Simulation summary

According to HSE06, AlIr<sub>6</sub>Zr (P4/mmm, #123) has a mean atomic volume of 14.6 Å³ per atom.
At the CHGNet 0.3.0 (machine-learned potential) level, Cu2HgGeSeTe3 (Cm) (+1.2% biaxial strain in the (001) plane) shows a mean atomic volume of 28.1 Å³ per atom.
At the HSE06 level, F<sub>3</sub>TlYb (Pm-3m, #221) (remark: doubtful: two programs disagree under PBEsol) shows a mean atomic volume of 17.1 Å³ per atom.
At the PBEsol level, Cu<sub>2</sub>Mo (I4/mmm, #139) shows a mean atomic volume of 12.7 Å³ per atom.
According to r2SCAN, gallium selenide (Fm-3m, #225) has a mean atomic volume of 20.5 Å³ per atom. In the lab, GaSe (P63/mmc) shows a volume of 24.24 Å³/atom (diffraction).
At the PBEsol level, PdTe<sub>5</sub> (C2/m, #12) (under biaxial strain of +1% in the (001) plane) (remark: doubtful: it relaxed to a cell whose proportions differ from the given one's by over 8%) shows a mean atomic volume of 27.7 Å³ per atom.
At the HSE06 level, AgAlGeO<sub>4</sub> (I-4, #82) (I-4 atomic arrangement with 33% mixed pairs) shows a mean atomic volume of 14.5 Å³ per atom.
According to PBEsol0, H<sub>6</sub>PdRb<sub>2</sub> (Fm-3m, #225) (under biaxial strain of -1% in the (001) plane) has a mean atomic volume of 16.5 Å³ per atom.